Calculated properties

vacancy-ordered double perovskite Cs<sub>2</sub>TeCl<sub>6</sub> was studied in DFT-PBEsol, where its cell parameter a equals 10.43 Å, its D<sub>calc</sub> equals 3.544 g/cm^3 and its mean NN distance equals 2.806 Å. When it is measured, a = 10.45 Å (J1_1 (K2PtCl6 type)) and the density is 3.5 g/cm³.
Within DFT-PBEsol, LuRu in Pm-3m is found to have a cell parameter a of 3.288 Å, a D<sub>calc</sub> of 12.89 g/cm^3, a mean NN distance of 2.848 Å and an avg. distance from Lu to its 8 NNs of 2.848 Å. Experimentally, it has a = 3.329 Å (diffraction).